Calculated properties

| crystal | space group | case | theory | remark | result | measured |
|---|---|---|---|---|---|---|
| CdZnGeSe4 | I-4 | -3% biaxial strain in the (001) plane | r²SCAN0 | - | theoretical Eg 2.75 eV | - |
| Bi2Sb4SeTe8 | Cm, no. 8 | biaxially strained by +3.6% in the (001) plane | evGW0@r²SCAN | - | theoretical minimum direct band gap 0.303 eV | - |
| Nb6Pd3Au | Amm2, no. 38 | - | PBEsol | - | compression modulus 198 GPa | - |
| L12 TiCo3 | Pm-3m, no. 221 | uniaxially strained by -0.75% along [111] | r2SCAN | doubtful | magnetic moment 0.70 μB per atom | - |
| KVHFBr2 | Pmmm, no. 47 | in the unit cell of KVHFCl2 | TASK | - | magnetic moment 0.33 μB per atom | - |
| Ta2NbMo3 | I4/mmm, no. 139 | biaxially strained by -1.5% in the (001) plane | r2SCAN | - | density of states within about 0.4 eV of the Fermi energy 0.692 states/eV per atom; E_strain 10.80 meV atom⁻¹; average in-plane stress (tensile positive) -6.937 GPa | - |
| CBr3F | Pnma, no. 62 | at 4.5 GPa | GLLB-SC | doubtful | electron effective mass 2.95 m0 | - |
| Pd4Ir4Si3Ge | I4mm, no. 107 | - | LDA | - | density of states within about 0.4 eV of the Fermi energy 0.551 states/eV per atom | - |
| Pb2ZrTiO6 | P4/mmm, no. 123 | - | GW (G0W0 from r²SCAN) | - | theoretical minimum direct band gap 2.944 eV | - |
| TaRh | P4/nmm, no. 129 | - | r²SCAN+rVV10 | - | density of states within about 0.2 eV of the Fermi energy 0.850 states/eV per atom | - |
| Ge2W2S3Se5 | P3m1 | - | r²SCAN+rVV10 | - | formation energy per atom -0.32 eV/atom | - |
| Mn3Al2Sn | Cmmm, no. 65 | - | r2SCAN | doubtful | volume 15.2 A^3/atom | - |
| RbScGaF7 | Amm2, no. 38 | uniaxially strained by +1.2% along [001] | PBEsol | - | theoretical Eg 4.77 eV | - |
| Cd4Sb2Se | I4/mmm, no. 139 | in the unit cell of Cd4Sb2S | HSEsol+SOC | - | density of states within about 0.2 eV of the Fermi energy 0.312 states/eV per atom | - |
| K2Pt4SeS5 | Cm, no. 8 | - | r2SCAN | - | electron effective mass 0.45 m0 | - |
| Au3Pd7 | C2/m, no. 12 | - | r²SCAN+D3(BJ)-ATM | - | volume 15.5 A^3/atom | - |
| C6H8O4 | P1, no. 1 | biaxially strained by +3.6% in the (010) plane | HSE06+D3 | - | volume 9.0 A^3/atom | unstrained C6H8O4 (P1): volume 9.21 Å³/atom (293 K, diffraction) |
| MgV2O5 | Cmcm, no. 63 | - | PBEsol+DMFT | - | max. long-lived d moment (PM state) 1.019 μ_B; largest instantaneous d-shell moment m_inst 1.593 μ_B | - |
| Th4N2Bi2SO | C222, no. 21 | - | MACE-MPA-0 (machine-learned potential) | - | formation energy per atom -1.69 eV/atom | - |
| Co3Si | P6_3/mmc, no. 194 | uniaxially strained by +1% along [0001] | WC | - | density of states within about 0.2 eV of the Fermi energy 1.107 states/eV per atom | - |
| BaSr2Hg4 | Immm, no. 71 | biaxially strained by -1.5% in the (001) plane | r2SCAN | - | density of states within about 0.2 eV of the Fermi energy 0.752 states/eV per atom; E_strain 1.998 meV atom⁻¹; average in-plane stress (tensile positive) -0.630 GPa | - |
| chalcopyrite AgGaS2 | I-42d, no. 122 | - | PET-OMat-S (machine-learned potential) | - | volume 22.1 A^3/atom | volume 21.30 Å³/atom (diffraction) |
| C15H7Cl2N4O2 | P2_1/c, no. 14 | at 0.5 GPa | r²SCAN+D4 | - | volume 11.0 A^3/atom | C15H7Cl2N4O2 (P21/c) at ambient pressure: volume 11.85 Å³/atom (293 K, diffraction) |
| Fe2CoPt2Ni3 | Pmmm, no. 47 | at 8 GPa | revTPSS | - | density of states within about 0.2 eV of the Fermi energy 0.566 states/eV per atom; spin polarization near EF -39.79 %; largest on-site spin moment 2.976 μ_B | - |
| BaCu2Sb2 | P4/nmm | - | PBEsol | - | volume 22.7 A^3/atom | - |
| SrIrIn | Pnma, no. 62 | - | vdW-DF-cx | - | formation energy per atom -0.37 eV/atom | - |
| YGa | Cmcm, no. 63 | uniaxially strained by +1% along [100] | HSE06 | - | volume 24.2 A^3/atom | unstrained YGa (Cmcm): volume 23.79 Å³/atom (diffraction) |
| MnIrO4 | P2/m | - | r²SCAN+SOC | - | magnetic moment 0.38 μB per atom | - |
| Fe3Ni2 | P-3m1, no. 164 | - | mBEEF | - | magnetic moment 2.11 μB per atom | Fe0.6Ni0.4 (alloy, Fm-3m): saturation moment per atom 1.78 μB (magnetisation) |
| CuAlSiO4 | I-4, no. 82 | - | PBEsol | - | electron effective mass 0.42 m0 | - |
| BaSr4Y4 | I4/mmm, no. 139 | in the unit cell of BaSr4Ca4 | HSE06 | - | theoretical Eg 0.00 eV | - |
| LiSr2AuO4 | P4/mmm, no. 123 | - | vdW-DF2 | - | electron effective mass 1.05 m0 | - |